First-principles data

Task: estimate the PBEsol result for VTaCN (P3m1).
Answer: elastic stiffness constant C13 132.0 GPa, elastic stiffness constant C33 833.9 GPa and elastic stiffness constant C44 163.7 GPa

Q: What does PBEsol give for MgCd5S5Se (P31m)?
A: The elastic stiffness constant C13 is 43.17 GPa, the elastic stiffness constant C33 is 90.78 GPa, the elastic stiffness constant C44 is 14.76 GPa, the Poisson's ratio from the Hill-averaged bulk and shear moduli is 0.369, the v_L (polycrystal) is 4.200 km s⁻¹ and the v_t (polycrystal) is 1.914 km s⁻¹.

Task: estimate the PBEsol result for ScGa5N6 (R3).
Answer: elastic stiffness constant C13 110.9 GPa, elastic stiffness constant C33 282.2 GPa, elastic stiffness constant C44 80.06 GPa, Poisson's ratio from the Hill-averaged bulk and shear moduli 0.297, v_L (polycrystal) 7.176 km s⁻¹ and v_t (polycrystal) 3.858 km s⁻¹

Q: What does PBE give for ordered Mg0.5Zn0.5Te (P4/mmm)?
A: The elastic stiffness constant C13 is 31.89 GPa, the elastic stiffness constant C33 is 80.26 GPa, the elastic stiffness constant C44 is 18.21 GPa, the Poisson's ratio from the Hill-averaged bulk and shear moduli is 0.311, the v_L (polycrystal) is 3.701 km s⁻¹ and the v_t (polycrystal) is 1.937 km s⁻¹.

Task: estimate the PBE+D3(BJ) result for MoSeTe (P-6m2).
Answer: elastic stiffness constant C13 15.05 GPa, elastic stiffness constant C33 69.36 GPa, elastic stiffness constant C44 27.01 GPa and Poisson's ratio from the Hill-averaged bulk and shear moduli 0.189

Task: estimate the PBEsol result for ZnCd2Te3 (I-4m2).
Answer: elastic stiffness constant C13 37.50 GPa, elastic stiffness constant C33 58.60 GPa, elastic stiffness constant C44 23.01 GPa, Poisson's ratio from the Hill-averaged bulk and shear moduli 0.332, v_L (polycrystal) 3.382 km s⁻¹ and v_t (polycrystal) 1.696 km s⁻¹

Task: estimate the PBE+D3(BJ) result for ordered GaTe0.25Se0.75 (P3m1).
Answer: elastic stiffness constant C13 12.22 GPa, elastic stiffness constant C33 35.80 GPa, elastic stiffness constant C44 10.62 GPa and Poisson's ratio from the Hill-averaged bulk and shear moduli 0.246

Task: estimate the r2SCAN+rVV10 result for TiSiC2 (P-4m2).
Answer: elastic stiffness constant C13 138.3 GPa, elastic stiffness constant C33 316.3 GPa, elastic stiffness constant C44 62.80 GPa, Poisson's ratio from the Hill-averaged bulk and shear moduli 0.340, v_L (polycrystal) 9.021 km s⁻¹ and v_t (polycrystal) 4.444 km s⁻¹

Task: estimate the PBE+D3(BJ) result for ReWS3Se (P3m1).
Answer: elastic stiffness constant C13 15.57 GPa, elastic stiffness constant C33 68.46 GPa, elastic stiffness constant C44 23.08 GPa, largest on-site spin moment 0.321 μB and Poisson's ratio from the Hill-averaged bulk and shear moduli 0.251

Q: What does PBEsol give for ThFe4Al8 (I4/mmm)?
A: The elastic stiffness constant C13 is 56.81 GPa, the elastic stiffness constant C33 is 304.0 GPa, the elastic stiffness constant C44 is 76.61 GPa, the largest on-site spin moment is 1.382 μB, the Poisson's ratio from the Hill-averaged bulk and shear moduli is 0.221 and the v_L (polycrystal) is 6.667 km s⁻¹.
Experimentally, ThFe4Al8 (I4/mmm) has an ordered moment of 1 μB (powder, for Fe, 1.5 K, neutron diffraction).

Q: What does PBEsol give for AlYN2 (P4/mmm)?
A: The elastic stiffness constant C13 is 101.7 GPa, the elastic stiffness constant C33 is 364.5 GPa and the elastic stiffness constant C44 is 147.3 GPa.

Q: What does PBE give for AlLiC (P6_3/mmc)?
A: The elastic stiffness constant C13 is 16.85 GPa, the elastic stiffness constant C33 is 44.93 GPa, the elastic stiffness constant C44 is 40.81 GPa, the Poisson's ratio from the Hill-averaged bulk and shear moduli is 0.227, the v_L (polycrystal) is 8.059 km s⁻¹ and the v_t (polycrystal) is 4.791 km s⁻¹.